With HISS, we obtain for the calcium carbide Ca₂C₃ in C2/m a computed direct band gap of 2.351 eV.
With M11, we obtain for MgO2 in Pa-3 (-3% biaxial strain in the (001) plane, other dimensions held) a computed direct band gap of 12.57 eV. In the lab, MgO2 (Pa-3) shows an optical gap of 4.41 eV (nanostructure, UV-Vis absorption).
With DFT (r2SCAN), we obtain for B2NP in Pmn21 a computed direct band gap of 0.988 eV.
Calculations on the barium lead fluoride BaPb₂F₆ in Immm with HISS+SOC yield a computed direct band gap of 6.489 eV.
Calculations on the lanthanum sodium oxide LaNaO₂ in R3̄m (on the lattice of LaCuO2) with DFT (PBEsol) yield a computed direct band gap of 1.709 eV.
With DD-RSH-CAM, we obtain for CaAs2S3O in Cm a computed direct band gap of 2.272 eV.
With DFT (r2SCAN), we obtain for the sodium thorium phosphide Na₂ThP₂ in P3̄m1 (+1.5% uniaxial strain along [0001]) a computed direct band gap of 1.964 eV.
Calculations on ordered Cd₀.₂₅Zn₀.₇₅Se₀.₅Te₀.₅ in R3m (+2.25% uniaxial strain along [11-20]) with DFT (r2SCAN) yield a computed direct band gap of 0.402 eV.
With hybrid DFT (HSE06), we obtain for Lu₂O₂Te in P3̄m1 a computed direct band gap of 1.144 eV.
Calculations on Ga₆Se₅S in P3m1 (+0.8% uniaxial strain along [1-100]) with rVV10 yield a computed direct band gap of 0.310 eV.
With rVV10, we obtain for Hf2ZrSnSe8 in P3m1 (+2.4% shear strain between [11-20] and [0001]) a computed direct band gap of 0.863 eV.
With DFT (LDA), we obtain for In₂CdSiO₆ in R3 a computed direct band gap of 1.593 eV.
Calculations on enargite-type copper(I) tetrathiophosphate (-0.8% biaxial strain in the (001) plane) with hybrid DFT (HSE06) yield a computed direct band gap of 2.470 eV.
With hybrid DFT (HSE06), we obtain for gamma-copper monobromide (at 2 GPa) a computed direct band gap of 2.174 eV. Experimentally, CuBr (zinc blende, F-43m) at ambient pressure has a band gap of 3.07 eV (0 K, direct).
With HSE12s, we obtain for the strontium mercury fluoride SrHgF₄ in P4/mmm a computed direct band gap of 4.811 eV and a median of the optical transition energies of 14.49 eV.
Calculations on 2H-stannic sulfide (+1.5% shear strain between [0001] and [11-20]) with LMBJ yield a computed direct band gap of 2.751 eV. When unstrained SnS2 (CdI2 type (C6), P-3m1) is measured, the smallest direct gap is 2.88 eV (direct transition, optical absorption).
With B3LYP, we obtain for ordered CdSn₀.₅Ge₀.₅N₂ in I4̄ (on the lattice of Zn2SnGeN4) a computed direct band gap of 2.158 eV.
Calculations on the potassium calcium tin sulfide K₂CaSnS₄ in P2/m with GW (G0W0@HSE06) yield a computed direct band gap of 2.250 eV.
Calculations on the magnesium zinc telluride MgZn₂Te₃ in Cmc2₁ with HISS+SOC yield a computed direct band gap of 2.577 eV.
Calculations on ordered Ge₀.₂₅Si₀.₇₅O₂ in P2/m with DD-PBE0 yield a computed direct band gap of 7.129 eV.
With hybrid DFT (HSE06), we obtain for Ga4P3Sb in P3m1 a computed direct band gap of 0.318 eV.
With hybrid DFT (HSE06), we obtain for AlBNP in P3m1 (-1.5% biaxial strain in the (0001) plane) a computed direct band gap of 2.305 eV.
Calculations on RbScO2 in I-42d with N12 yield a computed direct band gap of 3.818 eV.
Calculations on VLiNaKS₄ in I4̄ with HSEsol yield a computed direct band gap of 2.366 eV.
With CAM-B3LYP+SOC, we obtain for the indium aluminum oxide InAlO₃ in R3c a computed direct band gap of 7.299 eV.
Calculations on In3AlAs2Sb2 in Pmm2 with hybrid DFT (HSE06) yield a computed direct band gap of 0.568 eV.
With hybrid DFT (HSE06), we obtain for copper cadmium tin selenide in I4̄2m (on the lattice of Cu2ZnSnSe4) a computed direct band gap of 0.768 eV. Experiment gives unstrained Cu2CdSnSe4 (tetragonal, I-42m) a band gap of 0.89 eV.
Calculations on germanium carbide in R3̄m (+3% biaxial strain in the (10-10) plane) with hybrid DFT (HSE06) yield a computed direct band gap of 2.398 eV.
Calculations on NaScBi2O6 in R3 (+3% biaxial strain in the (0001) plane, other dimensions held) with hybrid DFT (HSE06) yield a computed direct band gap of 1.525 eV.
With HSE06+D3, we obtain for Cd2Al2Se5 in P-3m1 a computed direct band gap of 1.341 eV.
With PBEsol+SOC, we obtain for CdAu2GeS2Se2 in C2 a computed direct band gap of 1.000 eV.
With WC, we obtain for K2LiYI6 in R3 a computed direct band gap of 3.244 eV.